OFR2 predicts that Hf3Ge2 in P4/mbm, tetragonal has a lattice parameter along the a axis of 7.084 angstrom and a cell length c of 3.670 angstrom. Measurements on it find a = 7.06, c = 3.72 Å (U3Si2 type). QSGW gives Ba2B6O9(OH)4 in P21, monoclinic (at the r²SCAN equilibrium geometry) a calculated minimum vertical gap between the valence and conduction bands of 10.28 eV. PBE+D3 predicts that barium diazide (Ba(N3)2) in P21/m, monoclinic has a lattice parameter along the a axis of 5.473 angstrom, a b lattice parameter of 4.367 angstrom, a cell length c of 9.699 angstrom and a β of 99.37 °. In experiments on it, a = 5.448, b = 4.399, c = 9.613 Å (single crystal, single-crystal X-ray diffraction, on the paper's own axes). DFT (PBEsol) gives orthorhombic strontium zirconium oxide in Pnma, orthorhombic an atomic volume of 14 Å³ per atom. In the lab, it shows a volume of 13.79 Å³/atom (diffraction).